First-principles data

Within r²SCANh, SnAl₈Zn₁₅Ag₈O₃₂ in I-4 is found to have a computed band gap of 1.46 eV.

Within G0W0 with spin-orbit coupling, sodium tetrachloroindate in Pbcn is found to have a computed band gap of 6.24 eV.

dolomite-type SrSnB₂O₆ in R-3 was studied in an optimally tuned hybrid with spin-orbit coupling, where its computed band gap equals 7.39 eV.

tetragonal sodium tantalate was studied in r²SCAN, where its computed band gap equals 2.83 eV. Measurements on NaTaO3 (orthorhombic, Pnma) find a band gap of 4.1 eV (direct).

Within GW (G0W0 from HSE06), ordered In₀.₁₂₅Ga₀.₈₇₅Sb in F-43m (start: HSE06) is found to have a computed band gap of 0.70 eV.

Within HSE, Sn₂Te₅ in P1 is found to have a computed band gap of 0.00 eV.

Within r²SCANh, luzonite-type In₀.₇₅Ga₀.₂₅As in P-43m is found to have a computed band gap of 0.66 eV. Experimentally, In0.75Ga0.25As (alloy, F-43m) has a band gap of 0.57 eV (13 K, photoluminescence).

Within r²SCAN+rVV10, La3Pt4Zn4 in Immm is found to have a computed band gap of 0.00 eV.

MnWO4 in P2/c was studied in HSE, where its computed band gap equals 3.09 eV.

GeBr₂F₂ in C2/c was studied in HSE, where its computed band gap equals 4.84 eV.

Within r²SCAN+rVV10, Ho₆P₅ in C2/m (remark: 4f levels left out) is found to have a computed band gap of 0.00 eV.

Within HSE, AlSmCaO₄ in I4mm (remark: 4f levels left out) is found to have a computed band gap of 4.90 eV.